Calculated properties

* zinc-blende silicon carbide: r2SCAN volume 10 Å³ per atom [lab value: volume 10.35 Å³/atom (diffraction)]
* W2PdB2 (Immm): PET-OMat-S (machine-learned potential) bulk modulus 294 GPa
* beta-LiAl (Fd-3m): AM05 volume 16 Å³ per atom
* PtAg (P4/mmm): PBE density of states within about 0.2 eV of the Fermi level 0.692 states/eV per atom, mean Fermi velocity 5.362 10⁵ m/s, shear modulus (Hill average) 41.81 GPa, Young's modulus (Hill average) 115.3 GPa, elastic constant C11 277.2 GPa, elastic constant C12 90.60 GPa
* HfWRuC (P-6m2): optB86b-vdW density of states within about 0.2 eV of the Fermi level 0.490 states/eV per atom
* Ga3Ni2 (P-3m1): PBEsol energy of formation -0.5 eV per atom
* KMgAs (P4/nmm): LDA (VWN) mean electron mass 0.13 electron masses
* PtCu2Al (P-3m1): PBEsol resistivity times mean free path, ρλ (mean over directions) 8.883 10⁻¹⁶ Ω m², resistivity times mean free path, ρλ (in the basal plane) 7.105 10⁻¹⁶ Ω m², resistivity times mean free path, ρλ (along c) 17.78 10⁻¹⁶ Ω m², Poisson's ratio (Hill average) 0.324, longitudinal speed of sound in a polycrystal 4.936 km/s, transverse speed of sound in a polycrystal 2.520 km/s
* CoCuAg2 (Fm-3m): EAM (force field) volume 14 Å³ per atom
* ZrNb3C4 (Pmmm): WC calculated band gap 0.0 eV
* beta-cristobalite silica (I-42d), -4.5% biaxial strain in the (110) plane, other dimensions held: HSE06@PBE calculated band gap 8.1 eV [lab value: unstrained SiO2 (amorphous): band gap 8.8 eV (photoconductivity threshold taken as the gap)]
* HfZr2NbN4 (P-6m2): vdW-DF-cx energy of formation -1.8 eV per atom
* orthorhombic silicon disulfide (Ibam): PBE+D3(BJ) longest distance from S to its first shell of neighbours 2.141 Å
* SrCuP (P63/mmc): PW91 density of states within about 0.2 eV of the Fermi level 0.112 states/eV per atom
* ZnSiN2 (P3m1): PBEsol (remark: without LO-TO splitting) top optical phonon 1000 cm⁻¹
* LiTlO2 (I41/amd), on the lattice of LiScO2: SCAN density of states within about 0.2 eV of the Fermi level 0.049 states/eV per atom
* alpha-titanium (P63/mmc), at 3 GPa: GFN1-xTB (tight binding) lowest optical phonon at the zone centre (negative if imaginary) 154.5 cm⁻¹
* 2H-tin disulfide, +2% biaxial strain in the (0001) plane, other dimensions held: HSEsol calculated smallest direct gap 2.128 eV [lab value: unstrained SnS2 (P-3m1): smallest direct gap 2.88 eV (optical measurement)]
* ordered AlAs0.5P0.5 (P-4m2): r2SCAN energy of mixing from AlAs and AlP in the F-43m structure 6.905 meV/atom
* SrGaSnH (P3m1): PW91 mean electron mass 0.03 electron masses
* VAs (P63/mmc): PBEsol resistivity at 300 K 42 μΩ cm [lab value: VAs (Pnma): resistivity 473 μΩ cm (powder, 300 K, four-lead)]
* rock-salt AgCl (Fm-3m), at 4 GPa: LDA (remark: without LO-TO splitting) top optical phonon 155 cm⁻¹ [lab value: AgCl (Fm-3m) at ambient pressure: highest zone-centre phonon 119 cm⁻¹ (25 K, far-infrared reflection)]
* CdIrSi3 (I4mm): PBEsol volume 16 Å³ per atom
* Ti2AlN MAX phase, -3% biaxial strain in the (0001) plane: BLYP calculated band gap 0.0 eV [lab value: unstrained Ti2AlN (MAX phase, P63/mmc): band gap 0 eV (a metal, no gap)]